Simulation summary

compound; space group; case; theory; remark; result; measured
AtBiS; P21/m, no. 11; +1.5% uniaxial strain along [100]; r2SCAN+D3(BJ); -; "maximum distance from At to its first-shell neighbors 3.413 Å; mean lateral strain ε_lat -0.368 %"; -
VMn3; Pm-3m; -; PBEsol; -; incompressibility 274 GPa; -
ordered KCuSe0.25S0.75; Imm2, no. 44; +2.4% biaxial strain in the (010) plane; HSE06; -; "calculated lowest direct band-gap energy E_dir 1.454 eV; E_strained − E_unstrained 9.936 meV atom⁻¹; average in-plane stress (σxx + σyy)/2 (tensile > 0) 2.794 GPa"; -
C3N6Y2; C2/m, no. 12; -; PBEsol; -; ΔHf -0.88 eV/atom; -
delafossite CuGaO2; -; -; BEEF-vdW; -; softest optical mode frequency at q = 0 (negative if unstable) 125.9 1/cm; -
CN2O2Y2; P63/mmc, no. 194; +2.25% uniaxial strain along [0001]; PBEsol; -; static dielectric constant 12.1; -
LuIn2Ga2N5; Imm2; -; r2SCAN; -; ΔHf -0.57 eV/atom; -
AuGaSnS4; I-4; on the lattice of AgGaSnS4; PBEsol; without LO-TO splitting; top zone-centre optical mode 340 1/cm; -
Al4HfV2; I4/mmm, no. 139; on the lattice of HfV2Ga4; rSCAN; -; calculated energy gap 0.00 eV; -
ordered Sn0.5Si0.5C; Cm, no. 8; -; PBEsol; -; "crystallographic density Dx 5.362 g/cm3; mean NN distance 1.814 Å; unit-cell parameter a 5.897 Å; cell length b 9.784 Å; c-axis length 5.940 Å; lattice parameter β (conventional cell) 112.2 °"; -
CsIO3; Pmn21, no. 31; -; DSH; -; "lowest photon energy hν with α ≥ 10 μm⁻¹ 5.522 eV; optical reflectivity at a wavelength of 589 nm 9.684 %; real part of the complex refractive index at 589 nm 1.904; optical extinction coefficient at a wavelength of 589 nm 0.000; real part of the complex refractive index at 193 nm 2.336; optical extinction coefficient at a wavelength of 193 nm 0.802"; -
BaC2; C2/m, no. 12; on the lattice of CaC2; r2SCAN; doubtful: a control may not isolate what it is meant to, or may not be quite as described; "softest optical mode frequency at q = 0 (negative if unstable) 39.43 1/cm; average high-frequency dielectric constant 5.319"; -
HfSe6Sn2; C2/m, no. 12; -; optB88-vdW; -; V/N 27.1 Å³ per atom; -
ScY2N3; Immm; -; PBEsol; -; incompressibility 181 GPa; -
AsBGa2N2; Imm2, no. 44; -; HSE06; -; "unit-cell parameter a 3.262 Å; cell length b 9.359 Å; c-axis length 4.761 Å; crystallographic density Dx 5.785 g/cm3; mean NN distance 1.803 Å; mean interatomic distance between arsenic and its 2 nearest neighbouring atoms 2.064 Å"; -
CuAgB2S4; I-4; +2.4% biaxial strain in the (100) plane; r2SCAN+D4; -; "E_strained − E_unstrained 7.836 meV atom⁻¹; average in-plane stress (σxx + σyy)/2 (tensile > 0) 3.445 GPa"; -
beta-O7Si2Y2; C2/m, no. 12; +2% biaxial strain in the (001) plane; r2SCAN; -; "unit-cell parameter a 7.022 Å; cell length b 9.171 Å; c-axis length 4.635 Å; crystallographic density Dx 3.941 g/cm3; mean NN distance 1.746 Å; minimum first-shell distance around Y 2.257 Å"; "O7Si2Y2 (C2/m): a = 6.873, b = 8.97, c = 4.718 Å (298 K, on the paper's own axes); unstrained O7Si2Y2 (keiviite, monoclinic, thortveitite group, C2/m): density = 4.05 g/cm³"
ordered HgSn0.5Si0.5As2; I-4, no. 82; +2% biaxial strain in the (001) plane; SG4; -; V/N 26.2 Å³ per atom; -
MgGa2SnN4; I-42m; -; PBEsol; -; Debye temperature from elastic constants 532.4 K; -
Cu2MnSe4Zr; Fmm2, no. 42; -; r2SCAN; -; net spin moment 0.00 μB per atom; -
AlNb2V3; R-3m, no. 166; +2.4% biaxial strain in the (11-20) plane, other dimensions held; r2SCAN; -; "electronic density of states near the Fermi level (within about 0.2 eV) 1.061 states/eV per atom; E_strained − E_unstrained 20.82 meV atom⁻¹; average in-plane stress (σxx + σyy)/2 (tensile > 0) 8.598 GPa"; -
Ba2Cl2HgO2; C2/m, no. 12; on the lattice of Sr2HgO2Cl2; r2SCAN; without LO-TO splitting; top zone-centre optical mode 626 1/cm; -
HfZr2S2Se4; P3m1; -; HSE06+D3(BJ); -; electron band mass 0.48 mₑ; -
LiSr2LaSe4; P2/m; -; PBEsol; -; ΔHf -1.86 eV/atom; -
Br2CaPbTe; P2/m, no. 10; -; TASK; -; hole conductivity effective mass (directional harmonic mean) 1.158 mₑ; -
BaClPSr; R3m, no. 160; -; GLLB-SC; doubtful; hole conductivity effective mass (directional harmonic mean) 1.256 mₑ; -
SrCuGe3; I4mm; -; vdW-DF2; -; electronic density of states near the Fermi level (within about 0.2 eV) 0.312 states/eV per atom; -
Na2O6SSi; R3, no. 146; -; M11-L; -; electron band mass 0.59 mₑ; -
Cd2PbSeTe2; Cm, no. 8; -1.5% uniaxial strain along [010]; LDA; -; calculated lowest direct band-gap energy E_dir 1.468 eV; -
rhombohedral BaO3Ti; -; +0.8% biaxial strain in the (11-20) plane; rigid-ion Morse (force field); doubtful; "E_strained − E_unstrained 1.735 meV atom⁻¹; average in-plane stress (σxx + σyy)/2 (tensile > 0) 2.686 GPa"; -
Hf2PdW; P4/mmm, no. 123; -; TPSS; -; "electronic density of states near the Fermi level (within about 0.2 eV) 0.676 states/eV per atom; avg. Fermi velocity vF 4.443 10⁵ m/s"; -
Ge2Sb2Se5; R3m, no. 160; -; rVV10; -; "elastic constant C44 8.46 GPa; Poisson's ratio (Hill) 0.329"; -